DFT results

GGA-PBE gives Ga3Al3N5As (Cm) (+2% (001) biaxial strain) a first-shell Ga bond distance (max.) of 2.083 Å and a strain along the (001) plane normal of -1.535 %.

HSE gives a two-dimensional crystal of GeSSe (+1.6% equibiaxial in-plane strain) a calculated minimum direct band gap of 1.487 eV.

GGA-PBEsol gives alpha-Bi2O3 (P21/c) (+3% biaxial strain in the (010) plane, other dimensions held) an electron effective mass of 0.71 m₀.

PET-OMAD-S (machine-learned potential) predicts that tetragonal CuZr2 (remark: without LO-TO splitting) has a top zone-centre optical mode of 200 cm^-1.

GGA-PBE predicts that D019 Fe3Sn (P63/mmc) (-0.5% biaxial strain in the (0001) plane) has an electronic DOS in a window of about ±0.2 eV centered on the Fermi energy of 0.636 states/eV per atom, a spin polarisation in the vicinity of the Fermi level of -4.76 %, a maximum atom-resolved spin moment of 2.328 Bohr magnetons, an energy relative to the unstrained structure of 0.440 meV/atom and a mean in-plane stress (negative in compression) of -0.902 GPa. Measurements on unstrained Fe3Sn (P63/mmc) find an ordered moment of 2.27 μB (single crystal, for Fe, 2 K, SQUID saturation magnetisation per Fe).

PBE0@PBE predicts that BaSrHf2O6 (P4/mmm) ([001] axis strained uniaxially by +2.4%) has a calculated minimum direct band gap of 6.337 eV.

WC predicts that AgGeF6 (P-1) (remark: without LO-TO splitting) has a top zone-centre optical mode of 626 cm^-1.

GGA-PBEsol predicts that CdMnSe2 (Cm) (-0.8% (010) biaxial strain) has a magnetization M of 0.00 Bohr magnetons per atom.

PET-MAD-S 1.6+D3(BJ) (machine-learned potential) gives ordered Zr0.25Ti0.75O2 (C222) (+0.8% (010) biaxial strain) an energy relative to the unstrained structure of 1.336 meV/atom and a mean in-plane stress (negative in compression) of 2.204 GPa.

HSE06@PBE predicts that yttrium sesquichloride (C2/m) (+1.2% (001) biaxial strain) has a calculated minimum direct band gap of 1.375 eV. As measured, Y2Cl3 (C2/m) has an optical gap of 1.14 eV (at room temperature, from optical reflectance, on a pressed powder).

GGA-PBEsol predicts that Cu2InGaSe4 (I-4) (+1.5% uniaxial strain along [001]) has a strain averaged over the two transverse directions of -0.587 %.

GGA-PBE predicts that ordered Ge0.125Si0.875C (R3m) (-0.8% (0001) biaxial strain) has a hole effective mass (harmonic mean over directions) of 0.601 m₀, an energy relative to the unstrained structure of 2.447 meV/atom and a mean in-plane stress (negative in compression) of -4.648 GPa.